Calculated properties

We ran GGA-PBEsol on cubic Laves phase HfV2 (under biaxial strain of -2% in the (001) plane) and found that its volume is 15.6 Å³ per atom. Experiment gives unstrained HfV2 (Fd-3m) a volume of 16.87 Å³/atom (diffraction).
When hexagonal La-Ag compound LaAg5 in P6/mmm is calculated with AM05, the energy of formation is -0.15 eV per atom.
We ran GGA-PBE on cubic cesium osmium sulfide CsOs2S6 in Fd-3m and found that its density of states within about 0.4 eV of the Fermi level is 0.994 states/eV per atom.
When rhombohedral Bi2Sb2Se3Te3 in R3m (under biaxial strain of -1% in the (0001) plane) is calculated with PBE+D4, the volume is 29.8 Å³ per atom.
We ran r²SCAN on NbMoTe4 in P-6m2 and found that its calculated band gap is 0.00 eV.
We ran GGA-PBEsol on cubic Ti in Fm-3m and found that its density of states within about 0.2 eV of the Fermi level is 1.648 states/eV per atom and its mean Fermi velocity is 3.553 10⁵ m/s.
We ran GGA-PBE on tetragonal manganese chromium oxide MnCr2O4 in I4_1md and found that its mean electron mass is 1.13 electron masses.
We ran PET-OMat-S (machine-learned potential) on orthorhombic Co-Ag compound CoAg3 in Pmm2 and found that its energy of formation is 0.31 eV per atom.
When orthorhombic ordered Sn0.5Ge0.5 in F222 is calculated with LAK (remark: doubtful: it includes the strain energy of another functional's geometry), the energy of formation is 0.46 eV per atom.
When Pb3Ti2SnO9 in Pm (+2.25% biaxial strain in the (001) plane, other dimensions held) is calculated with r²SCAN, the hole mass (harmonic mean over directions) is 0.694 m_e, the energy relative to the unstrained cell is 11.60 meV/atom and the mean in-plane stress, positive in tension is 6.216 GPa.
We ran GGA-PBE on trigonal ordered CdS0.5Se0.5 in P3m1 (under biaxial strain of +0.8% in the (10-10) plane) and found that its volume is 28.1 Å³ per atom.
When trigonal Cd4SSe5Zn2 in P3m1 ((0001) biaxial strain, ε_∥ = -1.5%, ε_⊥ = 0) is calculated with MACE-MPA-0 (machine-learned potential), the energy relative to the unstrained cell is 4.130 meV/atom and the mean in-plane stress, positive in tension is -1.669 GPa.
We ran PET-OMat-S (machine-learned potential) on rhombohedral BiLi2S6Sb in R-3 and found that its bulk modulus is 22 GPa.
When Al3P2As in I-4m2 is calculated with GFN1-xTB (tight binding), the lowest optical phonon at the zone centre (negative if imaginary) is 81.66 cm⁻¹.
We ran GW (G0W0 from PBE) on LiOH in R3m (-4.5% uniaxial strain along [0001], other dimensions held) and found that its calculated smallest direct gap is 7.878 eV.
We ran r²SCAN on Hg2O in Pn-3m (at 2 GPa) and found that its lattice constant a is 5.131 Å, its density is 10.26 g/cm³, its mean distance to the nearest neighbour is 2.222 Å, its shortest distance from Hg to its first shell of neighbours is 2.222 Å, its longest distance from Hg to its first shell of neighbours is 2.222 Å and its change in volume is -3.497 %.